DFT results

Calculations on Sn2SeTe [P21/m] with r2SCAN+rVV10 yield an average volume per atom of 29.9 Å^3/atom. With PET-OMAD-S (machine-learned potential), we obtain for the (110) surface of MgHgS2 [P4/mmm] (13.6 Å film) a surface energy per unit area of 0.30 J m⁻². With DFT (PBEsol), we obtain for gallium substituting for carbon in orthorhombic LiC [Immm] (substitution level 1/16) a unit-cell parameter a of 3.628 Å, a b of 4.898 Å, a lattice parameter c of 5.355 Å and a relative variation of the volume per atom of 4.395 %. With DFT (PBEsol), we obtain for orthorhombic PtGe(001) surface (9.1 Å thick) a surface energy per unit area of 1.38 J m⁻². With DFT (PBE), we obtain for the (100) surface of Ni2GaSb [Pmn21] (5.5 Å film) an E_vac − EF of 4.66 eV. With DFT (PBE), we obtain for GaAl4AsP4 [I-4] (remark: doubtful: it includes the strain energy of another functional's geometry) a heat of formation of -0.55 eV per atom. Calculations on rhombohedral SnBiSbTe4 [R3m] with rev-vdW-DF2 yield an average volume per atom of 33.3 Å^3/atom. With DFT (PBEsol), we obtain for half-Heusler MgCuSn(110) surface (8.7 Å thick) a surface energy per unit area of 1.04 J m⁻². With PET-MAD-S 1.6 (machine-learned potential), we obtain for a neutral molybdenum monovacancy in hexagonal HfMoN2 [P-6m2] (supercell size: 32 atoms, reference: pure elements) a formation enthalpy of -0.95 eV. Calculations on a two-dimensional crystal of 1T-HfSe2 (N = 4 layers) with DFT (PBE) yield an ionization potential of 5.43 eV. Calculations on a neutral Sn vacancy (site 1 of 2) in CuInSn2P4 [I-4] (32-atom cell, from the pure elements) with PW91 (remark: doubtful: it includes the strain energy of another functional's geometry) yield a formation enthalpy of 3.06 eV. Calculations on 2H-GaS with r2SCAN+D3(BJ) yield an electron band mass of 0.55 m0. With DFT-LDA, we obtain for silicon substituting for antimony (next to 3 Ge and 1 Hg) in rhombohedral HgGeSb2 [R3m] (12.5% Si doping) (remark: doubtful: the k-mesh, or the interpolation on it, may be too coarse) an electronic density of states near the Fermi level (within about 0.4 eV) of 0.297 states/eV per atom. Calculations on tetragonal Cd2ZnTe3(100) surface [I-4m2] (9.0 Å thick) with revPBE+D3(BJ) yield an ionization potential of 5.13 eV. Calculations on a two-dimensional crystal of monoclinic In5GaSe6 [Cm] (N = 2 layers) with PBE+D3(BJ) (remark: doubtful) yield an ionization potential of 5.54 eV. With HSEsol, we obtain for trigonal CdZn3O4(11-20) surface [P3m1] (8.2 Å thick) an ionization potential of 7.01 eV. With optB88-vdW, we obtain for a sheet of ZrNI [R-3m] (1 layer) a direction-averaged hole mass mh (harmonic mean) of 0.505 m0. Calculations on F substituting for O (site 1 of 4) in MgZn3O4 [P3m1] (1 in 16) with DFT (PBE) yield a unit-cell parameter a of 3.309 Å, a lattice parameter c of 10.57 Å, a ⟨d⟩ from the doped site to its 4 NNs of 2.192 Å and a relative variation of the volume per atom of 1.961 %. With DFT (PBEsol), we obtain for rhombohedral ThPb [R-3m] an average volume per atom of 29.1 Å^3/atom. When ThPb (I41/amd) is measured, the volume is 29.15 Å³/atom (diffraction). With DFT (PBEsol), we obtain for a (110)-oriented surface of diamond (C) (13.8 Å thick hydrogen-passivated film) an ionization potential of 2.99 eV. Calculations on a neutral Br vacancy in KNaBr2F8 [I422] (24-atom cell) with revPBE+D3(BJ) yield a computed width of the largest electronic gap close to EF of 1.510 eV and a computed HOMO-LUMO energy gap ΔEHL of 1.023 eV. Calculations on a (11-20)-oriented film of Ta2BP (ca. 8 Å thick, in the ordered crystal's own setting, outermost B sites occupied by Al) with WC yield an E_vac − EF of 4.74 eV. Calculations on tetragonal NbP(110) surface [I4_1md] (3.5 Å thick) with DFT (PBE) yield an E_vac − EF of 4.30 eV. Calculations on tetragonal BaCu2As2 [I4/mmm] with DFT (PBEsol) yield a computed band gap of 0.00 eV.